First-principles data

With HSE06, we obtain for the (0 0 1) surface plane of AlP (P4<sub>2</sub>/mnm) (11.7 Å film) a calculated band-gap energy of 2.6 eV. Experiment gives bulk AlP (cubic, F-43m) a band gap of 2.4 eV (298 K).

With HSE06, we obtain for a slab model of the (001) surface of TaNb<sub>11</sub> (about 15 Å thick, with Cr for the outermost Nb) a calculated band-gap energy of 0.0 eV.

With DD-r2SCANH, we obtain for Ti<sub>3</sub>Br<sub>5</sub>Cl (Cm) a calculated band-gap energy of 1.1 eV.

Calculations on the (1 1 0) surface plane of ordered Hf<sub>0.5</sub>Zr<sub>1.5</sub>Au (P4mm) (6.9 Å film) with r2SCAN+rVV10+SOC yield a calculated band-gap energy of 0.0 eV.

With LDA, we obtain for V9Ir (C2/m) a calculated band-gap energy of 0.0 eV.

With HSE03, we obtain for a freestanding sheet of CdI<sub>2</sub> (P-3m1) (4 layers) a calculated band-gap energy of 3.1 eV. Measurements on bulk CdI2 (phase not stated) find a band gap of 3.48 eV.

With SCAN+rVV10, we obtain for a slab model of the (001) surface of SrGe (about 10 Å thick) a calculated band-gap energy of 0.0 eV.

Calculations on the (010) surface of CaZr5N6 (C2/m) (9.7 Å film) with HSE06 yield a calculated band-gap energy of 0.0 eV.

Calculations on the (0 0 1) surface plane of La<sub>2</sub>GaTe (Cmcm) (4.4 Å film) with r2SCAN yield a calculated band-gap energy of 0.0 eV.

Calculations on AgTaO3 (Pm-3m) with LDA yield a calculated band-gap energy of 1.5 eV.

With r2SCAN, we obtain for Sc<sub>4</sub>As<sub>2</sub>SbSe (P2/m) a calculated band-gap energy of 0.0 eV.

With r2SCAN, we obtain for CuAl2-type Ta2Ni (I4/mcm) a calculated band-gap energy of 0.0 eV. When it is measured, the band gap is 0 eV (C16, a metal, no gap).

With HSE06, we obtain for Pt<sub>5</sub>Zn<sub>4</sub>Ga (P4/mmm) a calculated band-gap energy of 0.0 eV.

Calculations on the (1 0 0) surface plane of BaPdCuSb<sub>2</sub> (P4/nmm) (4.7 Å film) with LDA yield a calculated band-gap energy of 0.0 eV.

Calculations on the (001) surface of TiAl2 (I41/amd) (18.1 Å film) with LDA yield a calculated band-gap energy of 0.0 eV.

With HSE06, we obtain for CoAlO<sub>4</sub> (Cmmm) a calculated band-gap energy of 0.0 eV.

With HSE06, we obtain for CoPdMnNi (C2/m) a calculated band-gap energy of 0.0 eV.

With r2SCAN+D3(BJ), we obtain for a freestanding sheet of ordered GaTe<sub>0.5</sub>Se<sub>0.5</sub> (P6<sub>3</sub>mc) (1 layer) a calculated band-gap energy of 1.7 eV. In the lab, GaTe0.5Se0.5 (alloy, monoclinic, C2/m) shows a band gap of 1.8 eV (nanostructure, photoluminescence).

Calculations on Zn<sub>4</sub>SSe<sub>2</sub>Te (Amm2) with B3LYP yield a calculated band-gap energy of 1.9 eV.

Calculations on the (1 1 0) surface plane of TiW<sub>4</sub> (I4/m) (14.9 Å film) with r2SCAN yield a calculated band-gap energy of 0.0 eV.

With v2-sregTM, we obtain for the (110) surface of LaYAgAl (P4mm) (10.1 Å film) a calculated band-gap energy of 0.0 eV.

With HSEsol, we obtain for a sheet of h-BN (P63/mmc) (1 layer) a calculated band-gap energy of 5.7 eV. In experiments on BN (hexagonal, P63/mmc), the band gap is 5.9 eV (monolayer, 298 K, approximate value).

Calculations on a freestanding sheet of Co<sub>2</sub>NiTe<sub>6</sub> (P-31m) (1 layer) with r2SCAN yield a calculated band-gap energy of 0.0 eV.

Calculations on the (1 1 0) surface plane of MoCo<sub>2</sub>Al (P4/mmm) (7.6 Å film) with LDA yield a calculated band-gap energy of 0.0 eV.